Computed values

1. CdHgSe2 in P4/mmm, at 0.5 GPa: r2SCAN volume per atom 23.3 Å³ per atom
2. C26H34N4 in No. 2: PET-OMat-S+D3(BJ) (machine-learned potential) volume per atom 7.9 Å³ per atom; vs experiment: volume = 8.30 Å³/atom (173 K, diffraction)
3. Li2MgBr4 in No. 65: LDA volume per atom 21.9 Å³ per atom
4. CsHg2GaTe4 in No. 23: HSE06 volume per atom 41.1 Å³ per atom